First-principles data

[r2SCAN meta-GGA] RuIrSi₂ [P2₁, no. 4]: net magnetization = 0.2 μ_B/atom
[r2SCAN meta-GGA] NaCo2O4H [P-3m1], no spin: atomic volume = 8 Å³ per atom
[r2SCAN+rVV10] Rb₂Cr₃S₄ [Cm, no. 8]: calculated electronic band gap = 0.7 eV
[r2SCAN meta-GGA] CaB2O4 [C2/c]: atomic volume = 11 Å³ per atom; vs experiment: CaB2O4 (Pccn): volume 10.35 Å³/atom (diffraction)
[r2SCAN+rVV10] Hf3Se2S4 [C2/m]: atomic volume = 23 Å³ per atom
[r2SCAN+U+rVV10] V₂O₃F [Cmcm, no. 63]: ΔHf = -2.7 eV per atom
[DFT (PBE)] Dy2InGe2 [P4/mbm] (remark: 4f moments left out): net magnetization = 0.0 μ_B/atom
[r2SCAN meta-GGA] Tl2Ag2TeS [Pmc21]: ε_elec from r2SCAN = 13.63
[r2SCAN+rVV10] Mn5Se2S3 [C2]: net magnetization = 0.0 μ_B/atom
[r2SCAN+rVV10] CsAu₂Bi [P4/nmm, no. 129]: calculated density = 8.95 g/cm3, cohesive energy of the solid = 2.94 eV per atom
[HSE06 hybrid DFT] thallium hafnium bromide [P2₁/c, no. 14]: calculated electronic band gap = 3.8 eV
[DFT-LDA] HfPtCu [Cmcm, no. 63], compare: elements: calculated LDA band gap = 0.00 eV